Formula & Space group & System & experiment & Theory & Calculated smallest direct gap [eV] \\
\hline
GaAlO3 & Imma & at 9 GPa & GaAlO3 (alloy, R-3c): band gap = 6.45 eV (film, XPS energy-loss onset) & PBE0@PBE & 5.108 \\
GaSe & - & sheet, +1% uniaxial strain along a shortest lattice vector & - & DFT (LDA) & 2.127 \\
Sc2AlGa3N6 (scandium aluminum gallium nitride) & P2/m & - & - & DFT (LDA) & 1.493 \\
hexagonal diamond silicon & - & - & Si (Fd-3m): smallest direct gap = 3.48 eV & DFT-HSE06 & 1.715 \\
GaAlSb2 (gallium aluminum antimonide) & Pmc21 & - & - & HSE06@PBE & 1.024 \\
aluminum tantalate & Cmc21 & - & - & DFT-PBEsol & 3.202 \\
Pb2ScBiO6 (lead scandium bismuth oxide) & P4/mmm & - & - & PBE0 & 1.523 \\
Cs2TiCl4Br2 & Imm2 & - & - & HSEsol & 2.833 \\
vacancy-ordered double perovskite cesium hexachloroplumbate(IV) & - & - & - & r²SCAN+rVV10 & 1.646 \\
W2MoO9 (tungsten molybdenum oxide) & Cmmm & uniaxial [001] strain of +3% & - & HSE06@PBE & 1.986 \\
Ga3PAs2 & I-4m2 & - & - & PBEsol0 & 2.322 \\
wurtzite BAs & P63mc & +2.4% biaxial strain in the (0001) plane & unstrained BAs (F-43m): smallest direct gap = 4.12 eV (298 K, ellipsometry) & DFT-PBEsol & 1.562 \\
MgZnO2 (magnesium zinc oxide) & Pmn21 & pressurized to 10 GPa & MgZnO2 (alloy, P63mc): band gap = 4.5 eV (film) & GW (G₀W₀@PBE) & 3.839 \\
Cs2PbSnCl6 (cesium lead tin chloride) & P4/m & uniaxial [110] strain of -3% & - & DFT-PBEsol & 1.227 \\
In2Sb2STe5 & - & sheet, lattice parameters set to Bi2Sb2STe5 values & - & HSE06@PBE & 1.154 \\
LiSbS2 & R-3m & uniaxial [11-20] strain of +2% & - & PBE0@PBE & 1.981 \\